Calculated properties

Formula & Symmetry & Case & Method & Remark & Result & lab value \\
\hline
In$_5$Zn & Cmmm & - & DFT-PBEsol & - & atomic volume 23.8 Å³ per atom & - \\
Mn$_2$FeNi & Pmm2 & at p = 4 GPa & AM05 & - & density of states within about 0.2 eV of the Fermi energy 1.145 states/eV per atom; average Fermi velocity 2.207 10⁵ m/s & - \\
La$_2$YMg & Pmmm & - & MS0 & - & atomic volume 32.8 Å³ per atom & - \\
LaLu$_3$Co$_4$Si$_4$ & I4mm & - & PET-OMat-S (machine-learned potential) & - & ΔE$_f$ -0.71 eV atom⁻¹ & - \\
zinc-blende InP & F-43m & +0.8% uniaxial strain along [110] & DFT-PBEsol & - & atomic volume 25.5 Å³ per atom & unstrained InP (F-43m): volume = 25.03 Å³/atom (diffraction) \\
LiTiIrSn & F-43m & on the lattice of LiHfIrSn & DFT (LDA) & - & calculated minimum vertical band gap 1.462 eV & - \\
Pb4SSe3 & Pmmm & - & DFT-PBEsol & - & K$_0$ 55 GPa & - \\
TiWRhGa & Imm2 & - & DFT-r2SCAN & - & crystal density 11.36 g/cm³; mean distance to the closest neighbouring atom 2.676 Å; average distance d$_{avg}$ from W to the 8 nearest atoms 2.677 Å & - \\
HfZrO4 & Cmmm & at 6 GPa & HSE06+BSE & - & binding energy E$_{bind}$ of the lowest momentum-direct exciton 0.431 eV; n at 589 nm including e–h interaction 2.209 & - \\
ZrAgGa & Amm2 & - & PET-OMat-S (machine-learned potential) & - & ΔE$_f$ -0.34 eV atom⁻¹ & - \\
WRh$_2$Al & P4/mmm & - & DFT-PBEsol & without LO-TO splitting & ω$_{max}$(Γ) 345 cm-1 & - \\
PuCl$_3$ & P6$_3$/m & - & DFT-PBEsol & - & atomic volume 23.9 Å³ per atom & volume = 24.99 Å³/atom (diffraction) \\